formula	space group	functional	atomic volume [Å³/atom]	experiment
Hf$_2$PdSi$_2$	Immm, No. 71	r²SCAN+rVV10	16	-
Nb$_2$GaAl$_3$	R$\bar{3}$m, No. 166	r²SCAN	16	-
BaIn$_2$P$_2$	R$\bar{3}$m, No. 166	GGA-PBEsol	27	BaIn2P2 (P21/m): volume = 26.92 Å³/atom (90 K, diffraction)
HgZn$_5$S$_4$Se$_2$	P3m1, No. 156	r²SCAN	22	-